First-principles data

| formula | symmetry | case | method | remark | result | experimental value |
|---|---|---|---|---|---|---|
| Ca2FeMoO6 (calcium iron molybdenum oxide) | P4/mmm | on the lattice of Sr2FeMoO6 | HSE06 | doubtful | magnetization M 0.4 μB per atom | Ca2FeMoO6 (P21/c): net moment 0.36 μB/atom (give or take 0.1, with Fe on 4% of the Mo sites, at 5 K, by SQUID magnetometry, on a polycrystal) |
| Ag2InNiF8 | P2/m | - | LDA | - | mean density of states in a window of roughly ±0.4 eV centred on EF 0.548 states/eV per atom; spin polarisation near the Fermi level -11.53 %; highest spin magnetic moment among all atomic sites 1.137 μ_B | - |
| L12 FePt3 | Pm-3m | +0.8% uniaxial strain along [111] | r2SCAN | not the ground state | magnetization M 1.2 μB per atom | unstrained FePt3 (disordered fcc, Fm-3m): saturation moment per atom 1 μB (disordered by cold working, low temperature) |
| Ti8FeCo3In4 intermetallic | P1 | - | PBEsol | - | mean density of states in a window of roughly ±0.4 eV centred on EF 0.891 states/eV per atom | - |